DFT results

We ran PET-OMat-S (machine-learned potential) on zinc-blende ZnS (space group F4̄3m, cubic) and found that its average volume per atom is 20.2 Å³/atom. Experimentally, ZnS (F-43m) has a volume of 19.09 Å³/atom (diffraction).
When monoclinic Au₂GeS₃ (space group Cc, monoclinic) is calculated with SCAN, the average volume per atom is 22.6 Å³/atom.
When rhombohedral YAlO₃ (space group R32, rhombohedral) (-1% isotropic strain within the (0001) plane) is calculated with HSE06@PBE, the calculated band-gap energy is 6.19 eV.
We ran AM05 on rhombohedral AgMg (space group R3̄m, rhombohedral) and found that its average volume per atom is 18.4 Å³/atom. When AgMg (Pm-3m) is measured, the volume is 18.16 Å³/atom (diffraction).
When orthorhombic Zn₇SSe₆ (space group Imm2, orthorhombic) ([100] axis strained by +2.4%, remaining dimensions unchanged) is calculated with PBEsol, the elastic strain energy is 3.938 meV/atom and the σ (uniaxial, tension positive) is 2.581 GPa.
We ran LDA on rhombohedral NiSnSb₂ (space group R3m, rhombohedral) and found that its average volume per atom is 27.0 Å³/atom.
We ran PBE+D4 on a sheet of InTe (on the lattice of InSe) and found that its conduction band minimum below the vacuum level is 3.23 eV.
When ScF3 (space group R-3c) is calculated with PBEsol, the calculated smallest direct gap is 6.050 eV.
We ran PET-OMat-S (machine-learned potential) on monoclinic ordered Ge₀.₅Si₀.₅O₂ (space group P2₁/c, monoclinic) and found that its average volume per atom is 8.3 Å³/atom.
When wurtzite GaN (-0.75% isotropic strain within the (0001) plane) is calculated with GFN1-xTB (tight binding), the average volume per atom is 12.8 Å³/atom. As measured, unstrained GaN (P63mc) has a volume of 11.52 Å³/atom (diffraction).
We ran r²SCAN on Ba2BiTaO6 (space group R-3) (+1.6% biaxial strain in the (0001) plane) and found that its conduction-band effective mass is 0.53 m₀.
When hexagonal ZrC (space group P6₃/mmc, hexagonal) (under an applied pressure of 15 GPa) is calculated with PET-OMat-S (machine-learned potential), the average volume per atom is 12.3 Å³/atom. When ZrC (Fm-3m) at ambient pressure is measured, the volume is 12.98 Å³/atom (298 K, diffraction).